SrCd3O4 (strontium cadmium oxide) in Pm-3m
functional: DFT-HSE06
theoretical minimum direct band gap: 1.685 eV

zinc-blende gallium mononitride in F-43m, +4.5% shear strain between [110] and [001]
functional: PBEsol+D3(BJ)
min. optical phonon freq. at Γ (imag. as negative): 539.0 cm^-1
direction-averaged optical dielectric constant: 5.947
directionally averaged long-wavelength refractive index: 2.439
lab value: unstrained GaN (zinc blende, F-43m): electronic permittivity = 5.35 (single crystal, 300 K); unstrained GaN (zincblende, F-43m): refractive index = 2.5 (at 413 nm)

Mg-La-Y compound MgLa2Y in P4mm, +0.8% biaxial strain in the (001) plane
functional: DFT-r2SCAN
theoretical electronic band gap: 0.00 eV

germanium in P42/mnm
functional: DFT (LDA)
remark: without LO-TO splitting
highest Γ-point phonon frequency: 294 cm^-1
lab value: Ge (Fd-3m): highest zone-centre phonon = 300 cm⁻¹ (at room temperature, by Raman spectroscopy, on intrinsic Ge)